Calculated properties

When In2HfSiO7 [Cm, monoclinic] is calculated with SevenNet-l3i5 (machine-learned potential), the polycrystalline shear modulus in the Voigt-Reuss-Hill approximation is 39.85 GPa, the isotropic Young's modulus in the Voigt–Reuss–Hill (VRH) scheme is 106.8 GPa, the Poisson's ratio νH in the Hill approximation is 0.341, the polycrystalline P-wave velocity is 5.279 km s⁻¹, the transverse wave speed cT in a polycrystalline solid is 2.596 km s⁻¹ and the Debye temperature ΘD from the average sound velocity is 360.1 K.
When GdN [Fm-3m] (-0.5% biaxial strain in the (110) plane) is calculated with DFT-PBE, the maximum local spin moment is 6.804 μ_B, the total energy per atom referenced to zero strain is 0.876 meV/atom and the avg. in-plane stress (+ = tension) is -1.616 GPa. Experimentally, GdN (Fm-3m) has an ordered moment of 7 μB (film, 79.4 nm, for Gd, SQUID saturation magnetisation).
When BiTeCl [P63mc] (+2% biaxial strain in the (0001) plane) is calculated with PBE+D3(BJ), the total energy per atom referenced to zero strain is 3.985 meV/atom and the avg. in-plane stress (+ = tension) is 0.979 GPa.
When Sr3ZrTiRuO9 [P3m1] (-0.8% uniaxial strain along [0001]) is calculated with DFT-PBEsol, the net spin moment is 0.13 μ_B/atom.
We ran DFT-PBEsol on Pb2LaNbO6 [P4/mmm, tetragonal] and found that its calculated band gap Eg is 0.00 eV.
We ran DFT-PBE on TiCo2Hg [Fm-3m, cubic] and found that its lowest zone-center optical phonon frequency (negative if imaginary) is 183.3 1/cm.
When an ultrathin sheet of V2MoO8 is calculated with DFT-PBEsol, the harmonic mean of the directional hole effective masses is 7.348 mₑ.
When KMg2Ga [F-43m, cubic] is calculated with PET-MAD-S 1.6 (machine-learned potential), the formation energy from the elements is 0.18 eV atom⁻¹.
We ran DFT-PBEsol on Hf2TiO6 [Immm] (at 2 GPa) and found that its longest Ti–X distance (X = first-shell neighbor) is 2.121 angstrom and its relative volume change is -0.747 %.
We ran Stillinger-Weber (force field) on ordered ZnTe0.5Se0.5 [P3m1, trigonal] and found that its stiffness matrix element C44 is 23.95 GPa, its Poisson's ratio νH in the Hill approximation is 0.320, its polycrystalline P-wave velocity is 4.558 km s⁻¹, its transverse wave speed cT in a polycrystalline solid is 2.343 km s⁻¹ and its Debye temperature ΘD from the average sound velocity is 265.1 K.
We ran PET-MAD-S 1.6 (machine-learned potential) on cubic Sr2ZnMoO6 (-2% biaxial strain in the (110) plane) and found that its volume per atom is 12.1 Å³/atom. In experiments on unstrained Sr2ZnMoO6 (I4/m), the volume is 12.46 Å³/atom (diffraction).
We ran GFN1-xTB (tight binding) on AlB3N4 [Imm2, orthorhombic] (at 1 GPa) (remark: doubtful: it relaxed to a cell whose proportions differ from the given one's by over 8%) and found that its calculated band gap Eg is 0.57 eV.